Calculated properties

PBEsol run on Sc4IrRh3Pt4Zn4 (P-43m) finished: electronic density of states near the Fermi level (within about 0.4 eV) = 0.409 states/eV per atom, formation energy referenced to the F-43m phases of ScRhPtZn and ScIrPtZn = -0.218 meV atom⁻¹
PBEsol run on VPt3 (#221) finished: electronic density of states near the Fermi level (within about 0.4 eV) = 1.012 states/eV per atom, spin polarization P close to the Fermi level = 66.97 %, highest spin moment of any atom = 1.443 μB [experimental value: VPt3 (phase not stated): ordered moment = 1 μB (for V, 1.7 K, atomically ordered)]
BEEF-vdW run on ordered Hf0.75Ti0.25C (#12) finished: electronic density of states near the Fermi level (within about 0.4 eV) = 0.154 states/eV per atom
MVS run on La3Pt2Ge4 (#12), Lu at the La position (Lu_La) (site 2 of 2), with 16.7% lutetium finished: electronic density of states near the Fermi level (within about 0.4 eV) = 0.429 states/eV per atom
r2SCAN+SOC run on Sr3Pd4Sb4 (Pmmm) finished: electronic density of states near the Fermi level (within about 0.4 eV) = 0.306 states/eV per atom
HSE06 run on Sc6PtCu5 (#65) finished: electronic density of states near the Fermi level (within about 0.4 eV) = 0.527 states/eV per atom
OFR2 run on CrB (Cmcm) finished: electronic density of states near the Fermi level (within about 0.4 eV) = 0.673 states/eV per atom
TASK run on BaMnGa2Ge (#10), In at the Ga position (In_Ga), sublattice concentration 1/12 finished: electronic density of states near the Fermi level (within about 0.4 eV) = 0.361 states/eV per atom
r2SCAN run on MgScPt (#62) finished: electronic density of states near the Fermi level (within about 0.4 eV) = 0.576 states/eV per atom
PBEsol run on ordered Sn0.2Ge0.2Si0.6 (#12), neutral Sn vacancy (V_Sn), 30-atom simulation cell finished: electronic density of states near the Fermi level (within about 0.4 eV) = 0.195 states/eV per atom
PBEsol run on Nb3Ir (#223), Si at the Ir position (Si_Ir), with 25% silicon finished: electronic density of states near the Fermi level (within about 0.4 eV) = 0.855 states/eV per atom
r2SCAN+rVV10 run on ordered Sr0.375Ca0.625 (#65) finished: electronic density of states near the Fermi level (within about 0.4 eV) = 1.109 states/eV per atom
TM run on Fe3S4 (#12) finished: electronic density of states near the Fermi level (within about 0.4 eV) = 0.565 states/eV per atom, spin polarization P close to the Fermi level = -14.15 %, highest spin moment of any atom = 1.355 μB [experimental value: Fe3S4 (Fd-3m): ordered moment = 3.25 μB (for Fe, 10 K, neutron powder diffraction)]
PBEsol run on Ti3Cr2Si3 (P63/mcm), Hf substituting for Ti, 1 in 12 finished: electronic density of states near the Fermi level (within about 0.4 eV) = 0.763 states/eV per atom
HSE06 run on Ta2Nb3VC3 (#156), neutral antisite Nb on the Ta sublattice (Nb_Ta) (site 2 of 2), 36-atom simulation cell finished: electronic density of states near the Fermi level (within about 0.4 eV) = 0.271 states/eV per atom
HSE06 run on Ba4As (I4/m), neutral As vacancy, 25-atom cell finished: electronic density of states near the Fermi level (within about 0.4 eV) = 0.900 states/eV per atom
r2SCAN+SOC run on YSc2Al (#123), Hf at the Y position (Hf_Y), sublattice concentration 1/8 finished: electronic density of states near the Fermi level (within about 0.4 eV) = 1.173 states/eV per atom
optB88-vdW run on Pd9CuIn2 (#123) finished: electronic density of states near the Fermi level (within about 0.4 eV) = 0.833 states/eV per atom
rVV10 run on Ti2Sn3Se10 (#2), I at the Se position (I_Se) (site 2 of 5), sublattice concentration 1/20 finished: electronic density of states near the Fermi level (within about 0.4 eV) = 0.357 states/eV per atom
SOGGA run on Co2B (#140), Re at the Co position (Re_Co), sublattice concentration 1/16 finished: electronic density of states near the Fermi level (within about 0.4 eV) = 1.016 states/eV per atom, spin polarization P close to the Fermi level = -40.57 %, total spin moment ms of the cell = 12 μB, highest spin moment of any atom = 1.300 μB
LDA run on W (Im-3m), Sn substituting for W, 1 in 54 (remark: doubtful) finished: electronic density of states near the Fermi level (within about 0.4 eV) = 0.547 states/eV per atom
PBEsol run on Fe2AlB2 MAB phase finished: electronic density of states near the Fermi level (within about 0.4 eV) = 0.496 states/eV per atom, spin polarization P close to the Fermi level = -5.81 %, highest spin moment of any atom = 1.208 μB [experimental value: ordered moment = 1 μB (orthorhombic AlFe2B2 type, powder, for Fe, magnetometry)]
HSE06+D3(BJ) run on Pt3TeS2Se3 (#8) finished: electronic density of states near the Fermi level (within about 0.4 eV) = 0.101 states/eV per atom
r2SCAN+rVV10 run on IrGe4 (#152), In at the Ge position (In_Ge) (site 2 of 3), sublattice concentration 1/24 finished: electronic density of states near the Fermi level (within about 0.4 eV) = 0.235 states/eV per atom